1. diamond cubic silicon: PBE lattice constant a 5.469 Å, density 2.281 g/cm³, mean distance to the nearest neighbour 2.368 Å [experimental value: a = 5.43 Å (diamond, 300 K), density 2.33 g/cm³ (bulk)]
2. Au2AgGa intermetallic (P-6m2): SevenNet-l3i5 (machine-learned potential) (remark: doubtful: it relaxed to a cell whose proportions differ from the given one's by over 8%) formation energy -0.1 eV/atom
3. CrO3 (Ama2), +0.75% uniaxial strain along [001]: PBE+D3(BJ) volume 15 Å³/atom [experimental value: unstrained CrO3 (Ama2): volume 14.71 Å³/atom (diffraction)]
4. TiPtTe4 (titanium platinum telluride) (P2/m), at 2 GPa: vdW-DF2 magnetic moment 0.0 μB/atom